Calculated properties

Crystal & Symmetry & Functional & Result & experiment \\
\hline
Zn₂Ru₅Se₁₀S₂ & Pca2₁ & r²SCAN & shear modulus 81 GPa; Young's modulus 201 GPa & - \\
VIr₂ & Pnma & r²SCAN & E_form -0.49 eV/atom & - \\
CsZn₄P₃ & P4/mmm & r²SCAN & volume per atom 21.4 A^3/atom & volume = 21.56 Å³/atom (200 K, diffraction) \\
Mg7O6(OH)2 & I4/mmm & r²SCAN & total magnetic moment per atom 0.00 Bohr magnetons per atom & - \\